Calculated properties

SnGeS4 (P21) was studied in PET-MAD-S 1.6 (machine-learned potential), where its shear modulus (Hill average) equals 8.04 GPa, its Young's modulus (Hill average) equals 20.97 GPa, its highest zone-centre vibration of the computed cell equals 423.0 cm⁻¹, its energy of mixing from SnS2 and GeS2 in the P21 structure equals -15.25 meV/atom, its Poisson's ratio (Hill average) equals 0.304 and its longitudinal speed of sound in a polycrystal equals 2.971 km/s.
Be1 Ge1 Na2 S1 Se3 (P1) was studied in DFT-PBEsol (remark: without LO-TO splitting), where its highest zone-center phonon equals 546 cm⁻¹.
Within DFT-PBEsol, ordered GaP0.6As0.2Sb0.2 (R3m) (keeping the In5P3AsSb lattice) is found to have a calculated band gap of 0.00 eV.
Within DFT-HSE06, ScZn2SbSO5 (P1) is found to have a calculated band gap of 3.00 eV.
LiZn2InO4 (I-42m) was studied in r²SCAN+D3(BJ) (remark: without LO-TO splitting), where its highest zone-center phonon equals 593 cm⁻¹.
Within r²SCAN+SOC, Pd2 Ta1 (Immm) (under uniaxial strain of -1.5% in the [001] direction) is found to have a volume of 15.4 Å³ per atom. Experimentally, unstrained Pd2 Ta1 (Immm) has a volume of 15.36 Å³/atom (diffraction).
Within DFT-HSE06, Cl6 Mg1 Mo1 (R-3) is found to have a bulk modulus of 25 GPa.
Within PET-MAD-S 1.6 (machine-learned potential), Al6 Cu2 Pt1 Ru3 (I4mm) is found to have an elastic Debye temperature of 487.1 K.